DFT results

When a neutral Cd vacancy in chalcopyrite CdGeAs2 [I-42d] (32-atom cell) is calculated with r2SCAN, the calculated widest gap near the Fermi level is 0.334 eV and the calculated gap between filled and empty levels is 0.000 eV. Experimentally, undoped CdGeAs2 (I-42d) has a band gap of 0.53 eV. We ran PET-MAD-S 1.6 (machine-learned potential) on La_Y in YSc2Al [P4/mmm, tetragonal] (1/8 substitution) and found that its substitution energy is 0.3 eV. When the (100) surface of YAuO [P4/nmm] (5.7 Å film) is calculated with MACE-MPA-0 (machine-learned potential), the surface energy is 1.0 J/m². We ran TASK on the (0 0 1) facet of LaCrF6 [Fm-3m, cubic] (4.2 Å thin film) and found that its largest spin moment on one atom is 2.974 μB. When the (1 1 0) facet of Pt4AuCu [P4/mmm, tetragonal] (3.9 Å thin film) is calculated with r2SCAN, the mean distance to the nearest neighbour is 2.660 Å, the distance between the film's outermost nuclei is 2.298 Å and the shortest distance between two atoms is 2.585 Å. We ran PET-OMat-S (machine-learned potential) on the (1 1 0) facet of Pd7SnP2 [Fmmm, orthorhombic] (4.0 Å thin film) and found that its surface energy is 1.1 J/m². We ran r2SCAN on the (0 1 0) facet of Y3Sc2AlN6 [C2/m, monoclinic] (14.7 Å thin film) and found that its surface energy is 2.4 J/m². We ran LAK on Sn substituting for Al (site 1 of 2) in In2GaAl3Sb6 [Pmm2] (1 in 6) and found that its calculated widest gap near the Fermi level is 0.407 eV and its calculated gap between filled and empty levels is 0.000 eV. We ran PBEsol on CrFe3Ir4 [I4/mmm, tetragonal] (remark: doubtful) and found that its magnetic moment is 0.6 μB per atom. We ran r2SCAN on the (100) surface of Ag4Cu [P4/nmm] (7.1 Å film) and found that its density of states within about 0.2 eV of the Fermi level is 0.282 states/eV per atom. We ran LDA on Ni substituting for Al in TiMo2Al [F-43m] (1 in 16) (remark: doubtful: it includes the strain energy of another functional's geometry) and found that its substitution energy is -0.2 eV. We ran WC on the (0 1 0) facet of Cd3SSe2 [Cc, monoclinic] (19.1 Å thin film) (remark: doubtful: it includes the strain energy of another functional's geometry) and found that its surface energy is 0.4 J/m². We ran SevenNet-l3i5 (machine-learned potential) on Sb_Te (6-fold site) in Bi2Te3-type In2Te3 [R-3m, rhombohedral] (1/21 substitution) (remark: doubtful: it includes the strain energy of another functional's geometry) and found that its substitution energy is 0.6 eV. When AgSbH6 [Fm-3m, cubic] is calculated with PBEsol, the density of states within about 0.4 eV of the Fermi level is 0.133 states/eV per atom. When neutral Li_i in GeSi11 [P31m, trigonal] (supercell of 36 atoms) is calculated with r2SCAN, the largest shift of a host atom is 0.072 Å. We ran r2SCAN on the (110) surface of Hf3MnN [Cmcm] (9.3 Å film) (remark: doubtful) and found that its magnetic moment is 0.3 μB per atom. We ran r2SCAN+rVV10 on the (010) surface of NaNiO2 [Pmmn] (11.3 Å film) (remark: doubtful: a missing or small moment may come from starting with too little spin, or none) and found that its work function is 4.1 eV. When MgPt4Ni2Pd2 [Imm2, orthorhombic] is calculated with r2SCAN (remark: doubtful), the transverse speed of sound in a polycrystal is 2.299 km/s and the elastic Debye temperature is 315.6 K. When Ba2BiAs5 [Cm, monoclinic] is calculated with r2SCAN, the density of states within about 0.4 eV of the Fermi level is 0.112 states/eV per atom and the energy of mixing from BaAs3 and BaBi3 in the C2/m structure is 2.656 meV/atom. We ran HSE06 on the (0 0 1) facet of Ir2RhAl8 [Immm, orthorhombic] (11.4 Å thin film) and found that its density of states within about 0.2 eV of the Fermi level is 0.249 states/eV per atom. We ran r2SCAN on Sc_Ti in TiNiCuZn [F-43m, cubic] (1/8 substitution) and found that its density of states within about 0.4 eV of the Fermi level is 0.659 states/eV per atom. When a neutral N vacancy in ε-Ti2N [P42/mnm] (24-atom cell) is calculated with r2SCAN, the mean outward shift of the defect site's first shell of neighbours is 0.028 Å and the largest shift of a host atom is 0.066 Å. When As_S in KInS [Cmcm, orthorhombic] (1/12 substitution) is calculated with LDA (remark: doubtful: it includes the strain energy of another functional's geometry), the substitution energy is 2.2 eV. When a (101) slab of BaCo2Si2 (thickness ≈ 11 Å, indices referred to the ordered cell, Ge substituted for the outermost Si) is calculated with PBEsol, the work function is 4.3 eV.